First-principles data

B35 iron germanide was studied in vdW-DF-cx, where its spin moment of Fe equals 1.44 μB. In experiments on it, the ordered moment is 1.5 μB (B35-type hexagonal kagome (CoSn type), single crystal, for Fe, neutron scattering).